| Crystal | Space group | Case | measured | Functional | Remark | Result |
|---|---|---|---|---|---|---|
| LaCo2As2 | I4/mmm | - | net moment 0.176 μB/atom (with 1.98 Co atoms per formula unit, at 10 K, from the magnetisation in a field, on a polycrystal) | PBEsol | - | net spin moment 0.33 μ_B/atom |
| zinc-blende InP | F-43m | -1% biaxial strain in the (001) plane | unstrained InP (F-43m): volume 25.03 Å³/atom (diffraction) | PBE+D4 | - | cell volume per atom 25.3 Å^3/atom |
| WMo3S6Se2 | Cm | 3 GPa | - | r²SCAN+D3(BJ) | doubtful | effective mass of electrons 0.53 m0 |
| CoNiAl2 | P4/mmm | shear strain of +4.5% between the [100] and [001] directions | - | SevenNet-l3i5 (machine-learned potential) | - | strain energy 6.506 meV per atom; shear stress σs 3.923 GPa |